DFT results

crystal	space group	system	functional	remark	result	lab value
Na5ClBr4	I4/mmm	-	GGA-PBE	-	calculated Eg (direct) 4.164 eV	-
hafnium nitride iodide	-	2D sheet, ε_biax = +1% in plane	GGA-PBEsol	-	mean nearest-neighbour (NN) spacing 2.432 Å; geometric thickness (center to center of the outermost atoms) 6.848 Å; smallest first-neighbour distance of iodine 3.048 Å; maximum distance from I to its first-shell neighbors 3.708 Å	-
cubic CeRu₄P₁₂	Im3̄, no. 204	at 6 GPa	MACE-MPA-0 (machine-learned potential)	-	lowest ω_opt(Γ) (< 0 if imaginary) 93.11 cm⁻¹	-
α-NaOH	Cmcm	-0.5% uniaxial strain along [100]	GGA-PBE	-	a-axis length 3.419 Å; b lattice parameter 11.62 Å; lattice constant c 3.426 Å; D_calc 1.952 g cm⁻³; mean nearest-neighbour (NN) spacing 1.426 Å; smallest first-neighbour distance of sodium 2.337 Å	NaOH (alpha, orthorhombic, Cmcm): a = 3.404 Å (300 K, Cmcm setting, synchrotron powder X-ray diffraction, on the paper's own axes); unstrained NaOH (Cmcm): density = 2.03 g/cm³
tetragonal LaYAl₂O₆	I4̄2m, no. 121	at 4.5 GPa	GGA-PBEsol	-	a-axis length 5.217 Å; lattice constant c 7.496 Å; D_calc 6.149 g cm⁻³; mean nearest-neighbour (NN) spacing 1.980 Å; smallest first-neighbour distance of aluminum 1.874 Å; maximum distance from Al to its first-shell neighbors 1.883 Å	-
2H-aluminum phosphide	-	-	LDA	-	elastic modulus C33 181.3 GPa; elastic modulus C44 38.77 GPa	-
monoclinic ordered MoS₁.₂₅Se₀.₇₅	Pm, no. 6	Pm ordering, 50% unlike pairs	r2SCAN+rVV10	doubtful: it includes the strain energy of another functional's geometry	formation energy per atom -0.93 eV/atom	-
hexagonal MoReSe₄	P6̄m2, no. 187	-	LDA	doubtful	volume per atom 19.0 Å³ per atom	-